Computed values

formula; space group; measured; theory; result
B2 ScRh; No. 221; formation enthalpy -189 kJ/mol; DFT-PBEsol; E_form -1.00 eV/atom
Ba₆SbB₃S₁₂; No. 14; -; HSE06, corrected for spin-orbit coupling; E_form -1.55 eV/atom
normal spinel magnesium aluminium oxide; -; C44 153 GPa (298 K); r2SCAN0; "elastic tensor component C33 301 GPa; elastic tensor component C44 162 GPa; elastic tensor component C66 162 GPa"
C15 GdFe₂; No. 227; saturation moment per atom 1.2 μB (C15 Laves (MgCu2 type)); AM05; net magnetic moment μ 1.37 μ_B/atom